DFT results

HSE06 predicts that L12 NbRu3 ((111) in-plane biaxial strain of -2.4%) has a lowest optical-branch frequency at the BZ center (negative for an imaginary mode) of 138.2 cm-1.

PBEsol predicts that Ga5N3P2 [R-3m] has a lowest optical-branch frequency at the BZ center (negative for an imaginary mode) of 57.85 cm-1.

r2SCAN gives tetragonal hafnium dioxide (+3% uniaxial strain parallel to [001]) a lowest optical-branch frequency at the BZ center (negative for an imaginary mode) of 46.63 cm-1.

rev-vdW-DF2 predicts that 3R-tungsten disulphide [R3m] (+1% uniaxial strain parallel to [11-20]) has a lowest optical-branch frequency at the BZ center (negative for an imaginary mode) of 289.2 cm-1, an isotropic average of the lattice thermal conductivity tensor at room temperature of 115.4 W/(m·K), a 300 K lattice thermal conductivity (LTC) transverse to the c axis of 171.5 W/(m·K) and a κl,avg (300 K, no isotope scattering) of 155.8 W/(m·K). In the lab, unstrained WS2 (P63/mmc) shows a thermal conductivity of 53 W/(m K) (bilayer) and a thermal conductivity of 124 W/(m K) (in the basal plane, 295 K).

HSE06 predicts that Sr2MnSnO6 [I4/m] (-1.2% biaxial strain in the (001) plane) has a lowest optical-branch frequency at the BZ center (negative for an imaginary mode) of 79.52 cm-1.

r2SCAN predicts that F6RaRb [Pm-3] has a lowest optical-branch frequency at the BZ center (negative for an imaginary mode) of 71.19 cm-1.

PBEsol predicts that Ge3HfO12Sr4 [P-1] (at the lattice parameters of Ca4HfGe3O12) has a lowest optical-branch frequency at the BZ center (negative for an imaginary mode) of 55.20 cm-1, a direction-averaged optical dielectric constant of 4.402 and a polarization-averaged long-wavelength refractive index of 2.098.

r2SCAN+rVV10 predicts that GeIn2Te4 [R-3m] has a lowest optical-branch frequency at the BZ center (negative for an imaginary mode) of -56.32 cm-1.

PBEsol predicts that CuGaO6W2 [R3] ((0001) in-plane biaxial strain of +0.8%) has a lowest optical-branch frequency at the BZ center (negative for an imaginary mode) of -178.2 cm-1.

PBEsol gives gallium tantalate (GaTaO4) [Cmmm] a lowest optical-branch frequency at the BZ center (negative for an imaginary mode) of 97.09 cm-1, a direction-averaged optical dielectric constant of 5.155, an isotropic average of the lattice thermal conductivity tensor at room temperature of 15.76 W/(m·K), a κl,avg (300 K, no isotope scattering) of 15.81 W/(m·K) and a polarization-averaged long-wavelength refractive index of 2.271.

HSE06 predicts that AgCuZr2 [P4mm] has a lowest optical-branch frequency at the BZ center (negative for an imaginary mode) of 123.7 cm-1.

r2SCAN+D3(BJ) predicts that GaSSeTl [P6_3mc] (+3.6% biaxial strain parallel to (0001), zero out-of-plane strain) has a lowest optical-branch frequency at the BZ center (negative for an imaginary mode) of 14.64 cm-1.